Calculated properties

crystal, space group, system, method, remark, result, expt.
MgCrCo2B4, Pmmm, -, HSE06, -, V/N 8.8 Å³ per atom, -
In5P3Sb2, Imm2, +4.5% biaxial strain in the (001) plane, GAM, -, strain energy per atom 24.05 meV per atom; half-trace of the in-plane stress tensor (compression negative) 2.651 GPa, -
Tl2MnSnTe4, I-42m, +2% biaxial strain in the (001) plane, PBEsol+DMFT, -, long-time d-shell moment in the paramagnet (maximum over sites) 4.800 Bohr magnetons; largest instantaneous d-shell moment m_inst 4.821 Bohr magnetons, -
In4Al3N2Sb5, R3m, -, r2SCAN, -, density of electronic states g(E) within roughly 0.4 eV on either side of the Fermi level 0.117 states/eV per atom, -
NaCrS2, P-3m1, -, HSE06, -, bulk modulus K 65 GPa, -
La2OsIrSi4, Amm2, -, SevenNet-0 (machine-learned potential), without LO-TO splitting, highest optical phonon frequency at Γ 326 cm⁻¹, -
C10H2F4O2S, P-1, -, HSE06+D3(BJ), -, V/N 12.1 Å³ per atom, "volume = 11.88 Å³/atom (120 K, diffraction)"
Zr4Te5S3, Cm, -, TM, doubtful: it includes the strain energy of another functional's geometry, E_f -1.19 eV atom⁻¹, -
RbNa2TcO4, I-4, -, HSE06, -, V/N 17.2 Å³ per atom, -
RuCuO3, R-3, -, PBEsol, -, density of electronic states g(E) within roughly 0.2 eV on either side of the Fermi level 0.701 states/eV per atom, -
CsLiWO4, I-4, -, WC, -, V/N 21.9 Å³ per atom, -
Ta2CrCu, P4/mmm, -, r2SCAN, -, ρ_calc 13.41 g/cm^3; average nearest-neighbour interatomic distance 2.666 angstrom; unit cell dimension a 3.134 angstrom; c-axis lattice parameter 6.017 angstrom; ⟨d⟩ from the Cu site to its 8 NNs 2.704 angstrom, -
perovskite TlMnF3, -, "+2% uniaxial deformation along [001], cell otherwise fixed", LDA+U, doubtful, hole effective mass (harmonic mean over directions) 3.287 m₀, -
ScFeC2, Amm2, "(001) plane strained biaxially by +1.6%, remaining dimensions unchanged", PBEsol, -, density of electronic states g(E) within roughly 0.2 eV on either side of the Fermi level 0.536 states/eV per atom; mean Fermi speed 2.257 10⁵ m/s; spin polarization P close to the Fermi level -28.24 %; max. atomic spin moment m_s 0.971 Bohr magnetons; magnetocrystalline anisotropy energy (positive for an easy axis) 0.008 meV per atom; K_MCA (> 0 for an easy axis) 0.126 MJ/m³, -
Hf2TiIrO8, C2/m, -3% (001) biaxial strain, PBEsol, -, V/N 11.3 Å³ per atom, -
BaZrS4, C2/c, on the lattice of BaTiS4, r2SCAN, doubtful, electron effective mass m* 1.54 m₀, -